DFT results

AlBN2 in No. 26 by DFT-r2SCAN => a-axis length 2.825 angstrom, unit-cell parameter b 5.003 angstrom, unit-cell parameter c 4.554 angstrom, ρ_calc 3.395 g/cm³, avg. NN distance rNN 1.659 angstrom, d_min(B–first shell) 1.558 angstrom
Al2Te3 in No. 8 by DFT-PBEsol => a-axis length 7.313 angstrom, unit-cell parameter b 12.50 angstrom, unit-cell parameter c 4.149 angstrom, ρ_calc 4.643 g/cm³, avg. NN distance rNN 2.595 angstrom, mean Al–neighbor distance (4 nearest neighbors) 2.638 angstrom; vs experiment: Al2Te3 (phase not stated): density = 4.5 g/cm³ (300 K)
Ba2N2H in No. 15 by DFT-r2SCAN => a-axis length 14.18 angstrom, unit-cell parameter b 4.249 angstrom, unit-cell parameter c 7.100 angstrom, ρ_calc 4.846 g/cm³, avg. NN distance rNN 2.118 angstrom, β angle of the conventional unit cell 103.3 degrees
Ti4In in No. 71 by DFT-r2SCAN => a-axis length 3.075 angstrom, unit-cell parameter b 3.921 angstrom, unit-cell parameter c 14.98 angstrom, ρ_calc 5.630 g/cm³, avg. NN distance rNN 2.840 angstrom, mean Ti–neighbor distance (12 nearest neighbors) 2.940 angstrom
MgHfRh4Zn2 in No. 123 by DFT-r2SCAN => a-axis length 4.343 angstrom, unit-cell parameter c 6.153 angstrom, ρ_calc 10.66 g/cm³, avg. NN distance rNN 2.654 angstrom
InGa2N3 in I-4m2, -1.5% uniaxial strain along [001] by DFT-r2SCAN => a-axis length 3.309 angstrom, unit-cell parameter c 13.90 angstrom, ρ_calc 6.464 g/cm³, avg. NN distance rNN 1.994 angstrom, d_min(N–first shell) 1.965 angstrom, longest N–X distance (X = first-shell neighbor) 2.134 angstrom
kawazulite (Bi2Te2Se), ε_[1-100] = +3%, uniaxial by r2SCAN+D3(BJ) => a-axis length 4.393 angstrom, unit-cell parameter c 30.41 angstrom, ρ_calc 7.507 g/cm³, avg. NN distance rNN 3.057 angstrom, d_min(Te–first shell) 3.046 angstrom, longest Te–X distance (X = first-shell neighbor) 3.063 angstrom; vs experiment: unstrained Bi2Te2Se (R-3m): a = 4.284, c = 29.669 Å (X-ray diffraction); unstrained Bi2Te2Se (kawazulite, R-3m): density = 8.08 g/cm³ (calculated from X-ray cell)
NbNi6Ga in No. 123 by DFT-PBEsol => a-axis length 3.588 angstrom, unit-cell parameter c 7.101 angstrom, ρ_calc 9.353 g/cm³, avg. NN distance rNN 2.515 angstrom
In2GeTe in No. 122, (001) in-plane biaxial strain of -1.6% by DFT-r2SCAN => a-axis length 6.292 angstrom, unit-cell parameter c 13.03 angstrom, ρ_calc 5.535 g/cm³, avg. NN distance rNN 2.687 angstrom, d_min(In–first shell) 2.607 angstrom, longest In–X distance (X = first-shell neighbor) 2.927 angstrom
Fe2P-type Pd2Ge, (0001) in-plane biaxial strain of -1% by DFT-r2SCAN => a-axis length 6.608 angstrom, unit-cell parameter c 3.566 angstrom, ρ_calc 10.55 g/cm³, avg. NN distance rNN 2.514 angstrom, d_min(Pd–first shell) 2.459 angstrom, longest Pd–X distance (X = first-shell neighbor) 2.913 angstrom; vs experiment: unstrained Pd2Ge (Fe2P type, P-62m): a = 6.712, c = 3.408 Å, density = 10.69 g/cm³ (X-ray density)
Ca4Cu3AuGa2 in No. 8 by DFT-r2SCAN => a-axis length 6.945 angstrom, unit-cell parameter b 8.970 angstrom, unit-cell parameter c 6.959 angstrom, ρ_calc 5.406 g/cm³, avg. NN distance rNN 2.739 angstrom, β angle of the conventional unit cell 103.1 degrees
CuAu-ordered CuInS2 in P-4m2 by DFT-PBEsol => a-axis length 3.903 angstrom, unit-cell parameter c 5.452 angstrom, ρ_calc 4.848 g/cm³, avg. NN distance rNN 2.334 angstrom, mean In–neighbor distance (4 nearest neighbors) 2.485 angstrom; vs experiment: a = 3.932, c = 5.498 Å (single crystal, single-crystal X-ray diffraction); CuInS2 (chalcopyrite, I-42d): density = 4.75 g/cm³
MgCdSn2P2As2 in No. 1, ε_[100] = -1.5%, uniaxial by DFT-HSE06 => a-axis length 5.928 angstrom, unit-cell parameter b 6.049 angstrom, unit-cell parameter c 7.242 angstrom, ρ_calc 4.599 g/cm³, avg. NN distance rNN 2.551 angstrom, d_min(Cd–first shell) 2.573 angstrom
Ga3Al4P6Sb in No. 160 by DFT-r2SCAN => a-axis length 3.932 angstrom, unit-cell parameter c 67.57 angstrom, ρ_calc 3.440 g/cm³, avg. NN distance rNN 2.382 angstrom
NaLiZnTe2 in No. 156 by DFT-r2SCAN => a-axis length 4.463 angstrom, unit-cell parameter c 7.610 angstrom, ρ_calc 4.434 g/cm³, avg. NN distance rNN 2.768 angstrom
Hg3Zn5S5Se3 in P3m1, +1.2% biaxial strain in the (0001) plane by DFT-r2SCAN => a-axis length 4.037 angstrom, unit-cell parameter c 26.47 angstrom, ρ_calc 5.893 g/cm³, avg. NN distance rNN 2.423 angstrom, d_min(Se–first shell) 2.438 angstrom, longest Se–X distance (X = first-shell neighbor) 2.632 angstrom